DFT results

| Crystal | Space group | System | Functional | Remark | Result | measured |
|---|---|---|---|---|---|---|
| Ag3CuSn2 | Immm | - | DFT (PBEsol) | - | lattice constant a 4.094 Å; lattice constant b 4.180 Å; lattice constant c 13.20 Å; density 9.179 g/cm³; mean distance to the nearest neighbour 2.747 Å; shortest distance between two atoms 2.731 Å | - |
| Mg<sub>3</sub>AlSi<sub>8</sub> (magnesium aluminum silicide) | #166 | - | PET-OMat-S (machine-learned potential) | - | elastic constant C44 29.24 GPa; highest zone-centre vibration of the computed cell 435.5 cm⁻¹; Poisson's ratio (Hill average) 0.254; longitudinal speed of sound in a polycrystal 6.871 km/s; transverse speed of sound in a polycrystal 3.948 km/s; elastic Debye temperature 488.1 K | - |
| wolframite-type manganese molybdate | - | Cr incorporated on the Mo sublattice, substitution level 1/4 | DFT (PBEsol) | - | substitution energy 0.31 eV | - |
| PbAl<sub>2</sub>GeI<sub>2</sub> | #156 | ultrathin sheet, 1L | PBE+D3(BJ) | - | density of states within about 0.2 eV of the Fermi level 0.335 states/eV per atom | - |
| Lu4S5O | C2 | - | DFT (PBEsol) | - | static permittivity 18.7 | - |
| Zn<sub>4</sub>Mg<sub>3</sub>LiCa<sub>2</sub>Ba<sub>2</sub> | #6 | - | SevenNet-0 (machine-learned potential) | - | shear modulus (Hill average) 7.59 GPa; Young's modulus (Hill average) 20.67 GPa; highest zone-centre vibration of the computed cell 261.2 cm⁻¹; energy of mixing from BaCaMg2Zn2 and BaCaLi2Zn2 in the Amm2 structure -4.303 meV/atom | - |
| Nb<sub>2</sub>Ti<sub>2</sub>ZrHfN<sub>6</sub> | #5 | - | LDA (VWN) | - | density of states within about 0.4 eV of the Fermi level 0.393 states/eV per atom | - |
| Al<sub>5</sub>PAs<sub>3</sub>Sb(010) surface | #44 | 6.1 Å thick film | PBE+D3(BJ) | doubtful: the cell's symmetry or starting geometry may have kept it from a lower structure | computed band gap 0.00 eV | - |
| AlSb | F-43m | - | DFT (PBEsol) | - | computed band gap 1.17 eV | band gap = 1.6 eV (300 K) |
| silicon carbide | #194 | - | PBE+D3(BJ) | - | density of states within about 0.2 eV of the Fermi level 0.123 states/eV per atom | - |
| In2AlGaN4 | Pm | - | DFT-LDA | - | volume 12.7 Å³/atom | - |
| ordered Sn<sub>0.25</sub>Si<sub>0.25</sub>Ge<sub>0.5</sub> | #115 | neutral Si vacancy defect, 32 atoms per supercell | BLYP | - | computed gap between filled and empty levels 0.000 eV | - |
| Cs<sub>2</sub>PtC<sub>2</sub> (cesium platinum carbide) | #164 | (11-20) surface, 11.5 Å thick film | LAK | - | ionization energy 1.84 eV | - |
| GST124 | #160 | ultrathin sheet, 1L | LAK | doubtful | electron affinity 4.02 eV | - |
| orthorhombic PtSi | Pnma | - | DFT (PBEsol) | - | volume 14.9 Å³/atom | volume = 14.79 Å³/atom (diffraction) |
| Fe2Co | Fmmm | (100) surface, 7.1 Å film | DFT (PBE) | - | net moment 2.41 μB/atom | - |